First-principles data

At the HSE06+D3(BJ) level, BaCaTi₂O₆ (P4/mmm) (+1.5% biaxial strain in the (001) plane) shows a computed energy band gap of 3.3 eV. At the r2SCAN+rVV10 level, GdRu2Si2 (I4/mmm) shows a net magnetization of 1.4 μ_B/atom. When it is measured, the saturation moment per atom is 1.4 μB (ThCr2Si2-type tetragonal, forced ferromagnetic, single crystal, 5 K, magnetization). At the GGA-PBE level, HgMg3S3Se (P3m1) (remark: doubtful) shows a mean electronic dielectric constant ε∞ of 5.739 and a long-wavelength index of refraction (isotropic average) of 2.396. At the r2SCAN+D3(BJ) level, tetragonal perovskite BaTiO₃ shows a V/N of 13 Å³/atom. Measurements on it find a volume of 12.81 Å³/atom (298 K, diffraction). According to DFT-LDA, InBP₂ (R3m) has an E_form of 0.1 eV/atom. At the PET-OMAD-S+D3(BJ) (machine-learned potential) level, ZnGeN2 (R3m) shows a c44 of 68.22 GPa. At the r2SCAN meta-GGA level, Y₄InN₅ (R3̄m) shows a ρ of 6.302 g cm⁻³, a mean nearest-neighbor separation of 2.418 Å, a length of lattice vector a of 3.447 Å, a c-axis length of 41.53 Å and a ⟨d⟩ from the Y site to its 6 NNs of 2.433 Å. At the DFT-LDA level, Sr₂ScNbO₆ (Amm2) shows an average electron effective mass of 0.91 mₑ. At the MEAM (force field) level, NiTi (P4/mmm) shows a total energy with respect to the CsCl structure type of 0.18 meV per atom. According to GW (G₀W₀@PBE), ZnSiO3 (C2/m) (-2.25% uniaxial strain along [010]) has a computed smallest valence-to-conduction band gap at the same k-point of 5.085 eV. At the SevenNet-0 (machine-learned potential) level, MgCuPCl (Pmm2) (+1.5% uniaxial strain along [100], other dimensions held) shows an E_strained − E_unstrained of 0.407 meV per atom and a uniaxial tensile stress (negative in compression) of 0.383 GPa. At the GGA-PBEsol level, YSc₂InN₄ (Pmm2) (+1% biaxial strain in the (001) plane) shows a computed energy band gap of 0.7 eV. According to LAK, Mo₃Fe₃Al₂C₂ (P4̄m2) (at 2 GPa) has a net magnetization of 0.8 μ_B/atom. According to GGA-PBEsol, YbPd₂Pb₂ (I4/mmm) (at 3 GPa) (remark: 4f levels left out) has a computed energy band gap of 0.0 eV. According to GGA-PBEsol, double perovskite Ba₂ZnMoO₆ has a static dielectric constant κ of 37. At the GGA-PBE level, Cu₂Ru₂AsSb (P4mm) shows a ρ of 8.841 g cm⁻³, a mean nearest-neighbor separation of 2.508 Å, a length of lattice vector a of 4.098 Å, a c-axis length of 5.882 Å and a ⟨d⟩ from the Ru site to its 12 NNs of 2.734 Å. At the GFN1-xTB (tight binding) level, BN (F-43m) shows a compression modulus of 390 GPa. Experimentally, it has a bulk modulus of 381 GPa (zincblende, single crystal, Brillouin scattering). According to r2SCAN meta-GGA, LiLaV₃O₈ (P3) has a maximum site-projected spin moment of 1.010 μB. At the GGA-PBEsol level, InGa₅Al₂N₈ (P4̄2m) shows a computed energy band gap of 1.8 eV. At the GGA-PBEsol level, BaSb₂O₆ (P3̄1m) (-1.2% biaxial strain in the (11-20) plane) shows a lowest ω_opt(Γ) (< 0 if imaginary) of 94.37 cm⁻¹, a mean electronic dielectric constant ε∞ of 3.506 and a long-wavelength index of refraction (isotropic average) of 1.872. According to r2SCAN meta-GGA, Sr₂GaMnO₅F (Pmmm) (+3% shear strain between [100] and [001]) (remark: not the ground state) has a net magnetization of 0.3 μ_B/atom. According to PET-OMAD-S (machine-learned potential), Au₂HgSiTe₄ (I4̄2m) has an E_form of 0.0 eV/atom. At the PET-OMat-S (machine-learned potential) level, CsLuC2O6 (C2/c) (+2% uniaxial strain along [100]) shows a V/N of 16 Å³/atom. At the MACE-MPA-0 (machine-learned potential) level, rhodochrosite (MnCO3) (R-3c) shows a lowest ω_opt(Γ) (< 0 if imaginary) of 140.9 cm⁻¹. At the r2SCAN meta-GGA level, MgIn2HfO6 (P-3m1) (+2.25% uniaxial strain along [11-20], other dimensions held) (remark: without LO-TO splitting) shows a maximum zone-center phonon frequency (no LO-TO splitting) of 672 cm⁻¹. According to PBE+rVV10L, TiSi (Cmmm) (-2.4% uniaxial strain along [001]) (remark: doubtful) has an E_strained − E_unstrained of 4.578 meV per atom. At the r2SCAN meta-GGA level, Sn₂AlBiO₆ (Fm3̄m) shows a ρ of 7.506 g cm⁻³, a mean nearest-neighbor separation of 2.102 Å, a length of lattice vector a of 7.957 Å and a ⟨d⟩ from the Sn site to its 12 NNs of 2.815 Å. According to GGA-PBE, TiV₂NbO₈ (Cmmm) has a V/N of 11 Å³/atom. At the HSE06 hybrid DFT level, Sc₃InN₄ (Cmmm) shows a computed energy band gap of 1.9 eV. At the revPBE+D3(BJ) level, wurtzite AlSb (-2.25% uniaxial strain along [0001]) shows a lowest ω_opt(Γ) (< 0 if imaginary) of 39.71 cm⁻¹. At the GGA-PBE level, InAl₅N₆ (Cm) shows a ρ of 4.038 g cm⁻³, a mean nearest-neighbor separation of 1.917 Å, a length of lattice vector a of 16.70 Å, a b of 3.188 Å, a c-axis length of 5.156 Å and a conventional unit cell angle β of 90.24 °. At the r2SCAN meta-GGA level, HfTi₇Si₈ (Cm) (-0.8% uniaxial strain along [010]) shows a length of lattice vector a of 10.06 Å, a b of 7.245 Å, a c-axis length of 6.586 Å, a ρ of 5.105 g cm⁻³, a mean nearest-neighbor separation of 2.478 Å and a shortest Si–neighbor distance in the first coordination shell of 2.357 Å.